{"formula": "K2Mn2O13Ti4", "sg": "C2/m, No. 12", "xc": "PBE+U", "largest spin moment on one atom [μB]": 3.070}
{"formula": "Co9Mn4Ru2Si5", "sg": "R-3m, No. 166", "xc": "PBE", "largest spin moment on one atom [μB]": 3.030}
{"formula": "SbCrNbO6", "sg": "P321", "xc": "r2SCAN", "largest spin moment on one atom [μB]": 3.610}
{"formula": "manganese telluride", "sg": "P63/mmc, No. 194", "case": "pressure: 2 GPa", "xc": "HSEsol", "largest spin moment on one atom [μB]": 4.236, "observed": "MnTe (P63/mmc) at ambient pressure: ordered moment 4.35 μB (single crystal, for Mn, single-crystal neutron diffraction at 90 K)"}
{"formula": "Bi5LiO18V4", "sg": "Cm, No. 8", "xc": "PBE+U", "largest spin moment on one atom [μB]": 0.000}
{"formula": "LiNbO3-type FeO3Ti", "case": "+1.5% biaxial strain parallel to (0001)", "xc": "LDA", "largest spin moment on one atom [μB]": 3.755, "observed": "unstrained FeO3Ti (ilmenite, R-3): ordered moment 4 μB (for Fe)"}
{"formula": "chromium tantalate", "sg": "I41md, No. 109", "case": "(001)-plane biaxial strain: +3%, cell clamped out of plane", "xc": "PBE", "largest spin moment on one atom [μB]": 3.019}
{"formula": "Ag2MnS4Sn", "sg": "I-42m, No. 121", "case": "-2% biaxial strain parallel to (001)", "xc": "PBEsol", "largest spin moment on one atom [μB]": 4.061, "energy relative to the unstrained cell [meV/atom]": 2.930, "mean in-plane stress, positive in tension [GPa]": -1.010}